Computed values

SrZnNF [P4/nmm]; PET-MAD-S 1.6 (machine-learned potential); volume per atom 14.2 Å³/atom
ferroelectric LiNbO$_{3}$; PET-OMat-S+D3(BJ) (machine-learned potential); volume per atom 10.7 Å³/atom; vs experimental value: volume = 10.63 Å³/atom (293 K, diffraction)
NiAs-type NiBi; DFT-PBEsol; volume per atom 18.9 Å³/atom
aluminum indium gallium antimonide AlInGa2Sb4 [No. 7], 2 + 2 superlattice; DFT-PBEsol; volume per atom 30.1 Å³/atom
Cd$_{4}$S$_{2}$TeSe [P$\bar{4}$m2], 3/3 superlattice; DFT-PBEsol; volume per atom 27.9 Å³/atom
Ga$_{2}$AlInP$_{4}$ [P222], 3/3 superlattice; DFT-PBE; volume per atom 22.1 Å³/atom
HfGeSi4C6 [P3m1], 1 + 1 superlattice; GFN1-xTB (tight binding); volume per atom 12.2 Å³/atom
zinc-blende Si$_{0.5}$Ge$_{0.5}$, 1/1 superlattice; GFN1-xTB (tight binding); volume per atom 23.1 Å³/atom
SrMnO3 [P63/mmc]; DFT-r2SCAN; volume per atom 12.4 Å³/atom
ordered Zr$_{0.5}$Ti$_{0.5}$ [P$\bar{3}$m1], 2/2 superlattice; EAM (force field); volume per atom 20.6 Å³/atom
Hf2CN [P4/mmm], 1 + 1 superlattice; PET-OMat-S (machine-learned potential); volume per atom 12.1 Å³/atom
KNaH$_{2}$O$_{2}$ [Pm]; DFT-PBE; volume per atom 15.0 Å³/atom
AgPt [P3m1], 4/4 superlattice; DFT-PBE; volume per atom 16.5 Å³/atom
LiMg [P$\bar{6}$m2], 1/1 superlattice; DFT-PBEsol (remark: doubtful); volume per atom 21.0 Å³/atom
ordered GeS$_{0.5}$Te$_{0.5}$ [Cm]; PET-MAD-S 1.6 (machine-learned potential) (remark: doubtful: it relaxed to a cell whose proportions differ from the given one's by over 8%); volume per atom 24.9 Å³/atom
HfWC [P3m1]; PET-MAD-S 1.6 (machine-learned potential); volume per atom 13.8 Å³/atom
MnNi$_{3}$Al$_{2}$Zn$_{2}$ [P4mm], 2/2 superlattice; MACE-MPA-0 (machine-learned potential); volume per atom 12.4 Å³/atom
TaInSeS [Pmc21], 2 + 2 superlattice; MACE-MPA-0 (machine-learned potential); volume per atom 23.1 Å³/atom
CrMoNi6 [P21/m], 2 + 2 superlattice; AM05 (remark: not the ground state; doubtful); volume per atom 10.8 Å³/atom
SrPdPt [P$\bar{4}$m2], 2/2 superlattice; DFT-r2SCAN; volume per atom 20.1 Å³/atom
ordered Ga$_{0.5}$Al$_{0.5}$Sb [P$\bar{4}$m2]; SevenNet-0 (machine-learned potential); volume per atom 30.2 Å³/atom
MoWTe2Se2 [P3m1], 2 + 2 superlattice; rev-vdW-DF2; volume per atom 22.9 Å³/atom
Sc$_{4}$AlInN$_{6}$ [Pmmn], 2/2 superlattice; DFT-PBE; volume per atom 11.4 Å³/atom
Nb2CN [P-6m2], 4 + 4 superlattice; DFT-PBE; volume per atom 11.3 Å³/atom